Computed values

crystal	symmetry	lab value	theory	remark	result
ZnSc2S4 thiospinel	-	band gap 2.07 eV (powder, diffuse reflectance)	HSE06	-	theoretical band gap 1.54 eV
Li2CaMnF6	R3	-	r2SCAN+U	the magnetic order is undecided	net spin moment 0.50 μ_B/atom
Nb5W	No. 65	-	B3LYP	-	formation enthalpy -0.03 eV atom⁻¹
BiCdTe	No. 166	-	r2SCAN+D4	-	atomic volume 34.3 Å3/atom
lithium alanate	No. 14	-	PBE0	-	net spin moment 0.00 μ_B/atom
CaCr2B6	No. 71	-	r2SCAN, from the optical spectrum	-	conduction-electron plasma energy 2.92 eV
cadmium dichloride	No. 166	density 4.08 g/cm³ (rhombohedral, 298 K)	r2SCAN+D4	-	mass per unit volume 4.04 g cm⁻³; decomposition energy (negative if stable) -135 meV/atom
CsTaB2O6	No. 31	-	HSE06	-	theoretical band gap 5.00 eV
Pd4AgCdP	No. 123	-	PBEsol	-	mass per unit volume 10.42 g cm⁻³; DOS at E_F 0.20 per eV per atom
CuSn2	No. 140	-	r2SCAN	-	mass per unit volume 8.00 g cm⁻³; E_coh 3.32 eV atom⁻¹; DOS at E_F 0.381 per eV per atom
CaOsB	No. 129	-	PBEsol	-	logarithmically averaged phonon energy ħω_log 16.7 meV; London magnetic penetration depth of the defect-free crystal 60 nm; superconducting coherence length in the clean limit 1071 nm; λ⟨ω²⟩ 333 meV²
Cs2BaH4	No. 138	-	r2SCAN+rVV10	-	atomic volume 29.2 Å3/atom
K2Be2TeS4	No. 66	-	r2SCAN+rVV10	-	mass per unit volume 2.81 g cm⁻³; decomposition energy (negative if stable) 85 meV/atom; E_coh 3.73 eV atom⁻¹
PbSnTe2	No. 166	-	derived from perturbation theory for the dielectric response (r2SCAN)	-	maximum refractive index n over all polarization directions 5.78; mean Born dynamical charge on Pb 6.60 e
La4Ru3	No. 220	-	r2SCAN	-	mass per unit volume 8.19 g cm⁻³; decomposition energy (negative if stable) 153 meV/atom; E_coh 5.07 eV atom⁻¹; DOS at E_F 0.23 per eV per atom
NaAlS2	I-42d	-	r2SCAN+rVV10	-	mass per unit volume 2.14 g cm⁻³; decomposition energy (negative if stable) -45 meV/atom; E_coh 4.17 eV atom⁻¹
tantalum disulphide	No. 12	-	r2SCAN+rVV10	-	plasma frequency maximized over polarization directions 3.22 eV; plasma frequency spread Δω_p (max − min) 2.38 eV
Li2RhP2	No. 36	-	r2SCAN	-	net spin moment 0.00 μ_B/atom
RbLiSn2O3	R-3c	-	evGW0	-	theoretical band gap 3.25 eV
KBeBO3	No. 176	-	r2SCAN+rVV10	without LO-TO splitting	ω_max(Γ) 1269 cm^-1
SrMg2Ga2	I4/mmm	-	PBEsol	-	mass per unit volume 3.89 g cm⁻³; DOS at E_F 0.46 per eV per atom
SrB2S4	No. 9	-	LDA	-	mass per unit volume 2.80 g cm⁻³
HfAs2Se2	No. 166	-	r2SCAN+D4	-	net spin moment 0.00 μ_B/atom
Na2SrSe2	P-3m1	-	HSE06	-	theoretical minimum direct band gap 3.39 eV